Simulation summary

Within DFT-r2SCAN, Hg₃Te₂Se in C2 is found to have a calculated band gap of 1.01 eV.
BaGa₂Se₄ in P4/nbm was studied in DFT-PBE, where its calculated band gap equals 1.75 eV.
Within evGW0, lithium metatitanate in Fddd is found to have a calculated band gap of 5.69 eV.
Within r²SCAN+rVV10, K₂AgAu in Fm3̄m is found to have a calculated band gap of 0.00 eV.
K₄NbSb₃O₁₂ in R3̄m was studied in DFT-HSE06, where its calculated band gap equals 3.93 eV.
Within DFT-HSE06, BeZrN₂ in Cmcm is found to have a calculated band gap of 0.00 eV.
Within DFT-r2SCAN, Gd₄O₂N₃H in R3m is found to have a calculated band gap of 2.36 eV.
Within DFT-HSE06, BaGa2Sb2O7 in R32 is found to have a calculated band gap of 4.38 eV.
Within DFT-r2SCAN, CsBaCo₂O₆ in P4/nmm is found to have a calculated band gap of 0.00 eV.
cadmium metatantalate in P3̄1m was studied in an optimally tuned hybrid with spin-orbit coupling, where its calculated band gap equals 5.56 eV.
Within GW (G0W0@HSE06), beta-BaZn2As2 in I4/mmm (start: HSE06) is found to have a calculated band gap of 0.61 eV. In the lab, it shows a band gap of 0.23 eV (tetragonal ThCr2Si2-type (beta), ceramic, four-probe dc conductivity).
PbIn4Te3 in I4/mcm was studied in DFT-PBE, where its calculated band gap equals 0.00 eV.
cesium hexafluorogermanate in Fm3̄m was studied in DFT-HSE06, where its calculated band gap equals 8.71 eV.
CaBe(CO₃)F₂ in Pma2 was studied in DFT-HSE06, where its calculated band gap equals 7.66 eV.
Within DFT-HSE06, Ag₃BiS₃ in R3m is found to have a calculated band gap of 1.93 eV.
Within DFT-r2SCAN, SrCe4O9 in I-4 is found to have a calculated band gap of 2.23 eV.
Within DFT-HSE06, Li2TcCl6 in C2/m is found to have a calculated band gap of 3.26 eV.
Within DFT-HSE06, Ra₅SnSbI₃ in Cm is found to have a calculated band gap of 0.45 eV.
RbNaO in P4/nmm was studied in DFT-PBE, where its calculated band gap equals 2.01 eV.
TaI₃Br in C2 was studied in r²SCAN+rVV10, where its calculated band gap equals 1.01 eV.
Li5N2H2(NH2) in P1 was studied in DFT-PBE, where its calculated band gap equals 2.21 eV.
CaAl₂Se₄ in Cccm was studied in DFT-HSE06, where its calculated band gap equals 3.90 eV.
cubic perovskite potassium magnesium fluoride (start: r²SCAN) was studied in GW (G0W0@r²SCAN), where its calculated band gap equals 12.42 eV.
potassium hexafluoroarsenate in R3̄m was studied in r²SCAN0, where its calculated band gap equals 9.75 eV.